| compound | symmetry | system | theory | remark | result | expt. |
|---|---|---|---|---|---|---|
| GdCl3 | P63/m | (0001) surface, 8.1 Å film | r²SCAN | - | magnetic moment per atom 1.75 μB per atom | - |
| BaSiGe | No. 109 | - | RPBE | doubtful: it includes the strain energy of another functional's geometry | heat of formation -0.35 eV atom⁻¹ | - |
| 4H-Ge | P63/mmc | (0001) surface, 20.0 Å film, hydrogen-capped | r²SCAN | - | ionization energy 4.33 eV | - |
| B27 FeB | - | (001) surface, film thickness 4.0 Å | GGA-PBE | - | DOS within ~0.2 eV of EF 0.375 states/eV per atom; spin polarisation in the vicinity of the Fermi level -40.76 %; highest spin moment of any atom 2.337 μB | - |
| Li2PtF6 | No. 136 | (001) surface, film thickness 4.6 Å | rSCAN | - | E_vac − E_CBM 4.44 eV | - |
| ordered InSe0.75S0.25 | No. 6 | - | GGA-PBEsol | - | heat of formation -0.48 eV atom⁻¹ | - |
| monoclinic InGaO3 | - | (001) surface, film thickness 17.7 Å | GGA-PBEsol | - | calculated E_gap 0.63 eV | bulk InGaO3 (β-Ga2O3 type, C2/m): band gap 3.3 eV (approximate) |
| MnP-type NiGe | - | (100) surface, film thickness 10.5 Å | GGA-PBE | - | DOS within ~0.2 eV of EF 0.431 states/eV per atom | - |
| ordered W0.5Mo0.5Se2 | No. 12 | atomically thin sheet, thickness of 2 layers | PBE+D3(BJ) | - | cleavage energy Ecl 0.58 J m-2 | - |
| RbGeCl3 | No. 11 | (100) surface, film thickness 16.4 Å | HSE06@PBE | - | ionization energy 6.46 eV | - |
| LuYIr6BC3 | No. 187 | - | SCAN | - | DOS within ~0.4 eV of EF 0.322 states/eV per atom | - |
| ordered LiBr0.5Cl0.5 | No. 74 | Se_Br defect (site 1 of 2), 1 in every 8 substituted | GGA-PBEsol | - | unit-cell parameter a 7.398 angstrom; unit cell dimension b 10.52 angstrom; unit-cell parameter c 7.479 angstrom; ⟨dNN⟩ (dopant site, 6-fold coordination) 2.684 angstrom; atomic volume change ΔΩ/Ω0 0.027 % | - |
| CoCu2 | No. 164 | - | EAM (force field) | - | average volume per atom 11.6 Å³ per atom | - |
| ordered MoS0.5Te1.5 | No. 156 | neutral V_Mo defect (next to 3 S and 3 Te), 24-site supercell | LDA | doubtful | net spin magnetization integrated over the cell 0.001 μB | - |
| ordered Al0.25Ga0.75P | No. 215 | - | revPBE | - | mixing energy relative to AlP and GaP in the F-43m structure 1.681 meV atom⁻¹ | - |
| CuPt-ordered InGaP2 | R3m | (11-20) surface, 6.0 Å film | LDA | - | ionization energy 5.54 eV | - |
| O'3-NaNiO2 | No. 12 | (100) surface, film thickness 5.0 Å | r²SCAN | - | E_vac − E_CBM 6.09 eV | - |
| In2Te5 | Cmc21 | sheet, 2 layers | PBEsol+D3 | - | ionization energy 4.97 eV | - |
| ordered Si0.5Sn0.5 | No. 186 | (10-10) surface, slab thickness 11.0 Å, H-passivated | r²SCAN | - | E_vac − E_CBM 3.57 eV | - |
| Sc3In3Ga2BAl3N12 | No. 143 | - | r²SCAN | - | conduction-band effective mass 0.25 m_e | - |
| normal spinel Zn2SnO4 | - | - | GGA-PBE | - | calculated HOMO-LUMO gap 0.432 eV | - |
| InGaAlAs3 | No. 6 | neutral V_As defect (site 2 of 6), 24-atom cell, chemical potentials of the pure elements | MACE-MPA-0 (machine-learned potential) | - | E_f 2.62 eV | - |
| SnPtTe4 | No. 10 | Ga_Sn defect, 1 in every 4 substituted | optB88-vdW | - | DOS within ~0.4 eV of EF 0.369 states/eV per atom | - |
| β-Ge3N4 | - | (0001) surface, film thickness 4.6 Å | HSE06@PBE | - | ionization energy 6.91 eV | - |
| MgCd2Te3 | No. 156 | (11-20) surface, film thickness 7.0 Å | GGA-PBE | - | surface energy 0.26 J m-2 | - |
| ordered BaZr0.5Ti0.5O3 | No. 225 | - | PBE+U | - | calculated E_gap 2.47 eV | BaZr0.5Ti0.5O3 (alloy, Pm-3m): band gap 3.3 eV (diffuse reflectance) |
| Ga3P2As | P1 | neutral P vacancy (site 1 of 4), 24-atom cell, from the pure elements | PET-OMat-S+D3(BJ) (machine-learned potential) | - | E_f 2.92 eV | - |
| LuVS6 | Pm | sheet, 2 layers | PBE+D3(BJ) | doubtful | vacuum work function 4.67 eV | - |
| Al3GaTe3Se | Immm | - | r²SCAN | - | mass per unit volume 5.319 g/cm³; mean NN distance 2.783 angstrom; unit-cell parameter a 5.768 angstrom; unit cell dimension b 5.793 angstrom; unit-cell parameter c 11.44 angstrom; avg. distance from Al to its 6 NNs 2.875 angstrom | - |
| Ga3As2Sb | No. 119 | (100) surface, film thickness 8.4 Å | HSE06 | - | calculated minimum direct band gap 1.350 eV | - |
| Si2N2O | - | film with its surfaces parallel to the (110) planes, roughly 9 Å in thickness, outermost N sites occupied by Sb | HSE06@PBE | - | ionization energy 5.33 eV | - |
| Cs5AgSe3 | No. 157 | neutral V_Se defect, 27-site supercell | GGA-PBE | - | calculated largest gap near EF 1.245 eV; calculated HOMO-LUMO gap 1.245 eV | - |